- InAl3P3Bi (P3m1), at 1.5 GPa: DFT-HSE06 calculated smallest direct gap 0.351 eV
- Zn2SeTe (P3m1), 1 GPa: Stillinger-Weber (force field) (remark: without LO-TO splitting) top optical phonon 325 cm⁻¹
- LiBrF6 (R-3m): rMS-RPBEl (remark: doubtful) mean electron mass 4.50 electron masses
- VAg3S2Se2 (Cmm2): r2SCAN+D3(BJ) energy of formation -0.40 eV per atom
- ZnMgO2 (Pmmn), ε_biax = +1% in the (100) plane: DFT-HSE06 calculated band gap 4.12 eV [experimental value: ZnMgO2 (alloy, P63mc): band gap 4.5 eV (film)]
- Al4Ca2SeS7 (Pm): TPSS hole mass (harmonic mean over directions) 0.759 m_e
- SnZnO3 (R32): DFT-PBEsol elastic Debye temperature 428.6 K
- SnAu (P2_1/m): DFT-HSE06 (remark: doubtful: it includes the strain energy of another functional's geometry) energy of formation -0.09 eV per atom [experimental value: SnAu (hexagonal, P63/mmc): formation enthalpy -30.5 kJ/mol (298 K)]
- Ga2O3 (Ia-3), 4.5 GPa: DFT-PBEsol volume 9.8 Å³ per atom [experimental value: Ga2O3 (C2/m) at ambient pressure: volume 10.44 Å³/atom (273 K, diffraction)]
- Ruddlesden-Popper Sr2TiO4 (I4/mmm), +3.6% shear strain between [110] and [001]: PET-OMat-S (machine-learned potential) energy relative to the unstrained cell 4.052 meV/atom, shear stress 2.522 GPa
- InSc2YN (P4/mmm), +1.5% [110] uniaxial strain, lateral dimensions fixed: DFT-HSE06 calculated band gap 0.00 eV
- TiSrO3 (P2_1/m): HLE16 calculated smallest direct gap 3.890 eV [experimental value: TiSrO3 (cubic perovskite): smallest direct gap 3.75 eV (Γ-Γ)]
- MgHgO2 (C2/c): DFT-PBEsol lowest optical phonon at the zone centre (negative if imaginary) 41.04 cm⁻¹
- wurtzite ZnS, 6 GPa: DD-r2SCANH calculated smallest direct gap 4.236 eV [experimental value: ZnS (2H, P63mc) at ambient pressure: band gap 3.91 eV (2 K, gap at Gamma)]
- MgCs2H4 (I4/mmm), under uniaxial strain of +0.8% in the [100] direction: DFT-PBEsol (remark: doubtful: the cell may not be fully relaxed; without LO-TO splitting) top optical phonon 1037 cm⁻¹
- Ti3HfC2N2 (I4/mmm): rev-vdW-DF2 density of states within about 0.2 eV of the Fermi level 0.328 states/eV per atom
- Mg2CaSr3Se6 (C2): DFT-HSE06 (remark: doubtful: it includes the strain energy of another functional's geometry) energy of mixing from Ca2MgSe3 and Sr2MgSe3 in the Immm structure 4.175 meV/atom
- Ti3VC2Sn2 (P3m1): DFT-PBEsol elastic constant C33 282.1 GPa, elastic constant C44 108.0 GPa, Poisson's ratio (Hill average) 0.231, longitudinal speed of sound in a polycrystal 6.521 km/s, transverse speed of sound in a polycrystal 3.856 km/s, elastic Debye temperature 525.5 K
- La2AlIn3Te6 (Cm): optB86b-vdW (remark: doubtful: it includes the strain energy of another functional's geometry) energy of formation -0.73 eV per atom
- F (P21/c): rVV10 lowest optical phonon at the zone centre (negative if imaginary) 79.75 cm⁻¹
- BiGaO4 (Cmmm): DFT-HSE06 bulk modulus 188 GPa
- Pb4SSe2Te (R3m), 3 GPa: PET-OMAD-S (machine-learned potential) lowest optical phonon at the zone centre (negative if imaginary) 42.06 cm⁻¹
- GaBP2 (P3m1): DFT-PBEsol lowest optical phonon at the zone centre (negative if imaginary) 67.48 cm⁻¹
- GaIr2Zr (I4/mmm), in the unit cell of TiIr2Ga: DFT-HSE06 calculated band gap 0.00 eV
- Zr6CO2 (P-31m): LAK density of states within about 0.2 eV of the Fermi level 0.717 states/eV per atom
- KBiTe2 (R3m), at 3 GPa: DFT-r2SCAN lowest optical phonon at the zone centre (negative if imaginary) 71.07 cm⁻¹, mean electronic relative permittivity 10.35, long-wavelength refractive index (mean over directions) 3.218
- La3YPd4O10 (Pm): WC (remark: doubtful: it includes the strain energy of another functional's geometry) energy of formation -2.23 eV per atom
- In2Ge2ScGaSe6 (C2): DFT-r2SCAN volume 24.3 Å³ per atom
- La2Ca3 (R-3m): PET-OMat-S (machine-learned potential) energy of formation 0.02 eV per atom
- 9R-RuBaO3 (R-3m), under uniaxial strain of +1.6% in the [0001] direction: DFT-r2SCAN density of states within about 0.4 eV of the Fermi level 0.585 states/eV per atom, energy relative to the unstrained cell 2.419 meV/atom, uniaxial stress, positive in tension 3.491 GPa
- Sr4SeTe3 (Cmmm), on the lattice of Ba4SeTe3: DFT-HSE06 calculated band gap 2.82 eV
- GaZnCd4 (P4/mmm): SevenNet-0 (machine-learned potential) energy of formation 0.04 eV per atom